We ran DFT (PBEsol) on ε-Cu3Sn (Pmmn) (+1.2% biaxial strain in the (001) plane) and found that its unit-cell parameter a is 4.315 Å, its b lattice parameter is 5.509 Å, its length of lattice vector c is 4.701 Å, its mass per unit volume is 9.194 g/cc, its average distance from each atom to its closest neighbor is 2.603 Å and its shortest bond length from Sn to its first coordination sphere is 2.705 Å. Experimentally, Cu3Sn (Pmmn) has a = 4.32, b = 5.49, c = 4.74 Å (diffraction, on the paper's own axes). Experimentally, unstrained Cu3Sn (orthorhombic Cu3Ti type, Pmmn) has a density of 8.9 g/cm³. We ran DFT (PBEsol) on ScTi<sub>3</sub>C<sub>4</sub> (Cmmm) (-3% equibiaxial strain in (010)) and found that its unit-cell parameter a is 6.001 Å, its b lattice parameter is 8.856 Å, its length of lattice vector c is 2.991 Å, its mass per unit volume is 4.943 g/cc, its average distance from each atom to its closest neighbor is 2.107 Å and its shortest bond length from Sc to its first coordination sphere is 2.167 Å. When GdLa<sub>3</sub>Cu<sub>5</sub>As<sub>8</sub> (Amm2) is calculated with PBE+U, the unit-cell parameter a is 5.794 Å, the b lattice parameter is 5.808 Å and the length of lattice vector c is 20.24 Å. We ran DFT (PBEsol) on ferroelectric LN (R3c) (uniaxial strain ∥ [0001]: +0.8%) and found that its unit-cell parameter a is 5.122 Å, its length of lattice vector c is 13.92 Å, its mass per unit volume is 4.657 g/cc, its average distance from each atom to its closest neighbor is 1.917 Å, its shortest bond length from Nb to its first coordination sphere is 1.883 Å and its longest center-to-vertex distance in the Nb coordination polyhedron is 2.118 Å. In experiments on unstrained LiNbO3 (trigonal, R3c), a = 5.148, c = 13.863 Å (298 K) and the density is 4.64 g/cm³ (X-ray density). We ran PBE+D3(BJ) on MgSn<sub>5</sub>O<sub>6</sub> (P4mm) and found that its unit-cell parameter a is 3.864 Å, its length of lattice vector c is 13.93 Å, its mass per unit volume is 5.699 g/cc and its average distance from each atom to its closest neighbor is 2.177 Å. We ran DFT (PBE) on TiNbRuAl (F-43m) and found that its unit-cell parameter a is 6.335 Å, its mass per unit volume is 7.023 g/cc, its average distance from each atom to its closest neighbor is 2.743 Å, its shortest bond length from Ti to its first coordination sphere is 2.743 Å and its longest center-to-vertex distance in the Ti coordination polyhedron is 2.743 Å. We ran DFT (PBE) on a two-dimensional (2D) nanosheet of MoReS<sub>4</sub> and found that its unit-cell parameter a is 3.141 Å, its b lattice parameter is 5.560 Å, its average distance from each atom to its closest neighbor is 2.397 Å and its separation of the outermost nuclei along the surface normal is 3.270 Å. When Ba<sub>2</sub>Mn<sub>2</sub>Sb<sub>3</sub>Bi (Immm) (-1.5% equibiaxial strain in (001)) is calculated with DFT (PBE), the unit-cell parameter a is 4.421 Å, the b lattice parameter is 4.492 Å, the length of lattice vector c is 24.80 Å, the mass per unit volume is 6.464 g/cc, the average distance from each atom to its closest neighbor is 3.055 Å and the shortest bond length from Sb to its first coordination sphere is 2.730 Å.